compound & symmetry & case & theory & remark & result & lab value \\
\hline
MgZn4Se3Te2 & R3m & - & DFT-PBEsol & - & density ρ 5.096 g/cm3; average nearest-neighbor distance ⟨dNN⟩ 2.486 angstrom; cell length a 4.153 angstrom; unit-cell parameter c 50.91 angstrom; mean distance d_avg of the 4 nearest atoms from the Zn site 2.530 angstrom & - \\
ScIn2GaO6 & R3 & -1% biaxial strain in the (0001) plane & MACE-MPA-0 (machine-learned potential) & - & strain-induced change in total energy 2.512 meV atom⁻¹; average in-plane normal stress (+ tensile, − compressive) -3.343 GPa & - \\
ordered Si2.5Ge0.5C2 & Imm2 & -1% strain applied along the [010] axis & PET-OMat-S (machine-learned potential) & - & average volume per atom 12.0 Å³ per atom & - \\
CsBaI3 & Pm-3m & - & PET-OMat-S (machine-learned potential) & - & vL (polycrystal) 2.118 km/s; shear sound speed (polycrystalline) 1.005 km/s; θD from elastic constants 84.79 K & - \\
InGa2AlAs4 & Pm & +1.6% uniaxial strain along [010] & HSE06@PBE & - & computed bandgap 1.20 eV & - \\
La2Si2O7 & Fd-3m & -2.4% uniaxial strain along [001] & MACE-MPA-0+D3(BJ) (machine-learned potential) & - & average volume per atom 11.2 Å³ per atom & unstrained La2Si2O7 (P-1): volume 13.17 Å³/atom (diffraction) \\
YLuO3 (yttrium lutetium oxide) & P3m1 & -3% biaxial strain parallel to (0001) & DFT-PBE & - & CBM effective mass 0.51 m_e & - \\
hexagonal InGaO3 & P63/mmc & -4.5% biaxial strain in the (11-20) plane & DFT (LDA) & - & average volume per atom 10.8 Å³ per atom & unstrained InGaO3 (P63/mmc): volume 11.42 Å³/atom (diffraction) \\
Sr2Ti2Bi2OF2 & I4/mmm & - & DFT-r2SCAN & - & density of states within about 0.2 eV of the Fermi energy 0.414 states/eV per atom & - \\
B2 CuZr & - & - & DFT (LDA) & without LO-TO splitting & highest Γ-point phonon frequency 162 cm^-1 & - \\
1T-NbSe2 & P-3m1 & - & optB88-vdW & - & average volume per atom 22.6 Å³ per atom & NbSe2 (P-6m2): volume 21.56 Å³/atom (diffraction) \\
SrRuO3 & I4/mcm & +2.4% uniaxial strain along [100] & DFT-r2SCAN & - & density of states within about 0.2 eV of the Fermi energy 0.257 states/eV per atom; electron spin polarization in an energy window around EF -86.54 %; largest local spin magnetic moment μ_spin 1.430 μB; strain-induced change in total energy 4.155 meV atom⁻¹; axial stress under uniaxial loading (tensile positive) 4.718 GPa & unstrained SrRuO3 (perovskite, Pnma): ordered moment 1.4 μB (for Ru, neutron diffraction) \\